Simulation summary

## Ba3HfSn2O9 (P4/mmm)
PBE results
mean atomic volume: 14.6 Å3/atom

## monoclinic LaPb₂TaO₆ (C2/m), (001) biaxial strain, ε = +1.5%
PBEsol results
cell parameter a: 10.19 Å
unit-cell edge length b: 5.980 Å
c-axis length: 6.116 Å
calculated density: 8.977 g/cm3
mean nearest-neighbor separation: 2.141 Å
shortest O–X distance (X in the first shell): 1.984 Å

## L10 FePt (P4/mmm), +1.5% biaxial strain in the (001) plane, other dimensions held
PBEsol results
mean nearest-neighbor separation: 2.678 Å
shortest Pt–X distance (X in the first shell): 2.678 Å
distance from Pt to its farthest first-shell neighbor: 2.726 Å

## monoclinic TaMoRu₃Co₃ (Pm)
PBE results
cell parameter a: 5.338 Å
unit-cell edge length b: 4.269 Å
c-axis length: 5.339 Å
calculated density: 11.90 g/cm3
mean nearest-neighbor separation: 2.588 Å
∠(a, c) of the conventional cell: 119.7 deg

## trigonal La₂O₂Se (P3̄m1), ε_[0001] = -2%, uniaxial
TPSS results
electron effective mass m*: 0.86 m_e

## tetragonal YTaO₄ (P4̄m2), at the lattice parameters of InTaO₄
GW (G0W0 from PBE) results
calculated lowest direct bandgap: 4.325 eV
measured: unstrained YTaO4 (C2/c): band gap 5.0 eV (transmittance)

## monoclinic SnPtS₂Se₂ (C2/m)
vdW-DF-C09 results
mean density of states in a window of roughly ±0.2 eV centred on EF: 0.071 states/eV per atom

## tetragonal K₂TaNbO₆ (P4/mmm)
PBE results
frequency of the lowest Γ-point optical mode (negative values denote imaginary frequencies): -208.6 cm^-1

## wurtzite AlN (P6₃mc), (0001) biaxial strain, ε = +2%
PBEsol results
static dielectric constant ε0: 9.0
measured: unstrained AlN (wurtzite, P63mc): static permittivity 8.8

## hexagonal IrPd₃ (P6̄m2), under an applied pressure of 4 GPa
PBE results
Fermi-level density of states: 1.735 states/eV per atom

## ZrSnS₄, sheet, uniaxial strain of -1% in the sheet plane, transverse to the shortest primitive vector
PBE results
frequency of the lowest Γ-point optical mode (negative values denote imaginary frequencies): 29.98 cm^-1

## monoclinic CoAu₂Cu₃ (P2/m), biaxially strained by +1% in the (001) plane, cell otherwise fixed
PBE results
magnetic moment: 0.27 Bohr magnetons per atom